compound; space group; experiment; functional; remark; result
Ti3O3N2; Cmcm; -; r2SCAN; -; "elastic constant (C11) 371 GPa; elastic constant (C12) 153 GPa; elastic constant (C13) 154 GPa; elastic constant (C22) 322 GPa; elastic constant (C23) 72.6 GPa; elastic constant (C33) 352 GPa"
Ni6Fe2Ge; C2/m; -; HSE06; -; calculated band gap 0.00 eV
MnCoRbSe3; P21/m; -; r2SCAN; -; "plasma frequency 0.56 eV; rms Fermi velocity 1.39 ×10⁵ m/s; resistivity times mean free path 245 ×10⁻¹⁶ Ω m²; lowest plasma frequency 0.20 eV; highest plasma frequency 0.87 eV; resistivity times mean free path along best axis 111 ×10⁻¹⁶ Ω m²"
Cu3V2Sb4; P63/mmc; -; r2SCAN; -; "mean Bader charge (V) 0.85 e; mean Bader charge (Cu) -0.03 e; mean Bader charge (Sb) -0.40 e"
C36H20F8N4O8; P-1; -; r2SCAN+rVV10; -; nearest neighbours (C–C) 1.38 Å
Ga2CsP5O16; Pc; -; r2SCAN; -; "electrons per atom (filled shells, P 3p) 1.1; band centre from the valence band top (filled shells, P 3p) -5.69 eV; electrons per atom (filled shells, O 2p) 5.0; band centre from the valence band top (filled shells, O 2p) -3.02 eV"
C4H5F2NO2; P21/c; volume = 9.49 Å³/atom (293 K, diffraction); r2SCAN+rVV10; -; volume 8.7 Å³ per atom
Hg4Ra; I4/mmm; -; r2SCAN; -; "interband ε2 (0.5 eV) 55; interband ε2 (0.75 eV) 16; interband ε2 (1 eV) 17; interband ε2 (1.25 eV) 30; interband ε2 (1.5 eV) 32; interband ε2 (2 eV) 19"
NiCoAs; Pnma; -; r2SCAN; -; "mean Bader basin volume (Co) 10.5 Å³; mean Bader basin volume (Ni) 11.0 Å³; mean Bader basin volume (As) 14.4 Å³"
SrBaNCl; R-3m; -; r2SCAN+rVV10; -; mean electron mass 0.57 electron masses
InRh4As3; Imm2; -; r2SCAN; -; "states at the Fermi level per eV per atom of its element (Rh 4d) 0.28; states at the Fermi level per eV per atom of its element (In 5s) 0.023; states at the Fermi level per eV per atom of its element (In 5p) 0.098; states at the Fermi level per eV per atom of its element (As 4s) 0.029; states at the Fermi level per eV per atom of its element (As 4p) 0.17"
novgorodovaite (Ca2(C2O4)Cl2·2H2O); -; -; r2SCAN; -; "electron density of states mass 5.7 m_e; effective density of conduction states at 300 K 3.4e+20 per cm³; distance to the next conduction band 2.34 eV; hole mass 5.6 m_e; hole density of states mass 13 m_e; effective density of valence states at 300 K 1.2e+21 per cm³"
SnAg3Mg2; P2/m; -; r2SCAN; -; "nearest neighbours (Mg–Ag) 2.83 Å; nearest neighbours (Ag–Sn) 2.90 Å"
Zn2Zr6Sc; C2/m; -; r2SCAN; -; "mean Bader charge (Sc) 1.33 e; mean Bader charge (Zr) 0.27 e; mean Bader charge (Zn) -1.48 e"
CuMgPtO4; Imma; -; HSE06; -; "calculated least direct gap 3.23 eV; calculated band gap with spin-orbit coupling 3.14 eV"
LuAgS2O8; P21/m; -; r2SCAN; -; "nearest neighbours (S–O) 1.46 Å; nearest neighbours (Lu–O) 2.22 Å; nearest neighbours (Ag–O) 2.30 Å"
PdCaP2O7; Imma; -; r2SCAN+SOC; -; "valence spin splitting 0.00 meV; valence spin splitting coefficient α 0.00 eV Å; conduction spin splitting 0.00 meV; conduction spin splitting coefficient α 0.00 eV Å"
Au2Cu6Ge; P2/m; -; r2SCAN; -; "mean Bader basin volume (Cu) 11.9 Å³; mean Bader basin volume (Au) 18.0 Å³; mean Bader basin volume (Ge) 15.3 Å³"
UHo3Cs3S8; R-3m; -; r2SCAN+rVV10; -; electron mass (in the ab plane) 3.2 m_e
ZnMg14CuO16; Pmmm; -; r2SCAN+U; -; "quadrupole coupling size (Zn) 8.00 MHz; highest NQR line (Zn) 2.24 MHz"
KCsSiOS2; P-1; -; r2SCAN+SOC; -; "valence spin splitting 0.00 meV; valence spin splitting coefficient α 0.00 eV Å; conduction spin splitting 0.00 meV; conduction spin splitting coefficient α 0.00 eV Å"
Pr2SiO4Te; P21/c; -; r2SCAN; -; bulk modulus 83 GPa
V2CrO6; C2; -; r2SCAN+U; -; energy of formation -2.34 eV per atom
TiYSi3; P63/mmc; -; r2SCAN; -; "field gradient Vzz (Si) -1.00 ×10²¹ V/m²; field gradient's asymmetry (Si) 0.59"
Au3NiLa4; Pmm2; -; r2SCAN; -; "field gradient Vzz (Ni) -2.15 ×10²¹ V/m²; field gradient's asymmetry (Ni) 0.01; quadrupole coupling size (Ni) 8.41 MHz; highest NQR line (Ni) 4.21 MHz"
Ag2CuPd2; C2/c; -; r2SCAN; -; volume 15.2 Å³ per atom
Mg2RhPt9; P4/mmm; -; r2SCAN; -; largest spin moment within a sphere 0.99 μB
ZnMg2Sc; I4/mmm; -; r2SCAN; metallic, and in good metals electrons carry most of the heat; "electronic thermal conductivity by Wiedemann Franz at 300 K (PBEsol) 44 W/(m K); bulk over shear modulus 1.51; longitudinal sound speed 5.64 km/s; transverse sound speed 3.34 km/s; mean sound speed 3.70 km/s; Debye temperature 405 K; minimum lattice thermal conductivity 0.92 W/(m K)"
La3Pd2Cu; P21/m; -; r2SCAN; -; "field gradient Vzz (Cu) -4.40 ×10²¹ V/m²; field gradient's asymmetry (Cu) 0.58; quadrupole coupling size (Cu) 23.4 MHz; highest NQR line (Cu) 12.3 MHz"
C13H13CuN3O3; P21; -; HSE06; -; sizes of the largest moments within atomic spheres (Cu) 0.72 μB
Ag2TlCsF6; R3; -; r2SCAN; -; "field gradient Vzz (Cs) 9.37 ×10²¹ V/m²; field gradient's asymmetry (Cs) 0.00; quadrupole coupling size (Cs) 0.777 MHz; highest NQR line (Cs) 0.167 MHz; field gradient Vzz (Tl) -1.80 ×10²¹ V/m²; field gradient's asymmetry (Tl) 0.00"
ordered Sc2PdIn0.5Ga0.5; R-3m; -; r2SCAN; -; "quadrupole coupling size (In) 50.2 MHz; highest NQR line (In) 8.37 MHz; field gradient Vzz (Ga) 1.44 ×10²¹ V/m²; field gradient's asymmetry (Ga) 0.00; quadrupole coupling size (Ga) 5.96 MHz; highest NQR line (Ga) 2.98 MHz"